Within HSE06 hybrid DFT, Cu₃N in Pm3̄m, No. 221 is found to have a volume of 13.9 Å³ per atom. Experiment gives it a volume of 13.87 Å³/atom (diffraction).
Zr₂PSe₂ in C2/m, No. 12 was studied in HSE06+D3(BJ), where its density of states within about 0.4 eV of the Fermi level equals 0.254 states/eV per atom and its highest zone-centre vibration of the computed cell equals 401.9 cm⁻¹.
Sc₂O₂Te in P3̄m1, No. 164 was studied in AM05, where its volume equals 15.6 Å³ per atom.
Hf₄VMo₃Ga₄ in I4̄2m, No. 121 was studied in r2SCAN meta-GGA, where its volume equals 17.2 Å³ per atom.
4H-Ag (-1% biaxial strain in the (0001) plane) was studied in DFT (PBEsol) (remark: doubtful), where its energy relative to the unstrained cell equals 2.180 meV/atom.
YTi₂Al₆ in P6/mmm, No. 191 was studied in DFT-LDA, where its volume equals 16.8 Å³ per atom.
Within DFT (PBEsol), Zr₃Cu₄Ga₂ in P6̄2m, No. 189 (remark: without LO-TO splitting) is found to have a highest zone-center phonon frequency of 250 cm⁻¹.
Within r2SCAN meta-GGA, PtNi₂Al in I4̄m2, No. 119 (remark: doubtful) is found to have a lowest optical phonon at the zone centre (negative if imaginary) of -223.3 cm⁻¹.
Within HSE06 hybrid DFT, Ti3C2N in P-3m1 is found to have a density of states within about 0.2 eV of the Fermi level of 0.165 states/eV per atom.
MgZnC₄N₄S₄ in I4̄, No. 82 was studied in evGW@r2SCAN, where its calculated band gap equals 7.60 eV.
Within rev-vdW-DF2, L12 TaCo₃ in Pm3̄m, No. 221 is found to have a calculated band gap of 0.00 eV.
cubic Laves phase TiCr₂ was studied in HSE06 hybrid DFT, where its lowest optical phonon at the zone centre (negative if imaginary) equals 242.8 cm⁻¹.
Within r2SCAN meta-GGA, LiCuInGaTe4 in I-4 is found to have a formation energy of -0.55 eV per atom.
Hf₂Ru in P3̄m1, No. 164 was studied in DFT (PBEsol) (remark: without LO-TO splitting), where its highest zone-center phonon frequency equals 174 cm⁻¹.
Within HSE06 hybrid DFT, Pd3NiSi2 in P-4m2 (remark: without LO-TO splitting) is found to have a highest zone-center phonon frequency of 357 cm⁻¹.
Within HSE06 hybrid DFT, HfZrO₄ in I4̄m2, No. 119 is found to have a calculated band gap of 5.71 eV.
Within r2SCAN meta-GGA, Hg₃In₃As₂PSe₃ in Cm, No. 8 (+4.5% biaxial strain in the (010) plane) is found to have a lattice constant a of 7.790 Å, a lattice constant b of 12.49 Å, a lattice constant c of 7.854 Å, a density of 6.280 g/cm³, a mean distance to the nearest neighbour of 2.624 Å and a shortest distance from P to its first shell of neighbours of 2.532 Å.
Within DFT (PBEsol), PtCuAl₂ in P6̄m2, No. 187 is found to have a resistivity times mean free path, ρλ (in the basal plane) of 11.97 10⁻¹⁶ Ω m², a resistivity times mean free path, ρλ (along c) of 9.670 10⁻¹⁶ Ω m², a Poisson's ratio (Hill average) of 0.343, a longitudinal speed of sound in a polycrystal of 4.874 km/s, a transverse speed of sound in a polycrystal of 2.382 km/s and an elastic Debye temperature of 329.0 K.
Within HSE06 hybrid DFT, K₃RbLi₂Bi₂ in Pm, No. 6 is found to have a mean distance from Rb to its 15 nearest neighbours of 4.078 Å and a mean distance from K to its 15 nearest neighbours of 4.076 Å.
NbVO₅ in P4/nmm, No. 129 was studied in r2SCAN meta-GGA (remark: doubtful), where its hole mass (harmonic mean over directions) equals 2.050 m_e.
Within r2SCAN meta-GGA, Pd3In in Pm-3m is found to have a density of 11.27 g/cm³, a mean distance to the nearest neighbour of 2.828 Å, a lattice constant a of 3.999 Å and a mean distance from the Pd site to its 12 nearest neighbours of 2.828 Å.
K2Sn2Se5S in P1 was studied in DFT (PBEsol), where its formation energy equals -0.63 eV per atom.
PtAu2Zn in I-4m2 was studied in DFT (PBEsol), where its density of states within about 0.2 eV of the Fermi level equals 0.247 states/eV per atom, its mean Fermi velocity equals 10.38 10⁵ m/s, its shear modulus (Hill average) equals 25.65 GPa, its Young's modulus (Hill average) equals 73.58 GPa, its elastic constant C11 equals 202.2 GPa and its elastic constant C12 equals 196.6 GPa.
Within DFT (PBEsol), LaAu2Zn2 in I4/mmm (+0.5% uniaxial strain along [001]) (remark: without LO-TO splitting) is found to have a highest zone-center phonon frequency of 165 cm⁻¹.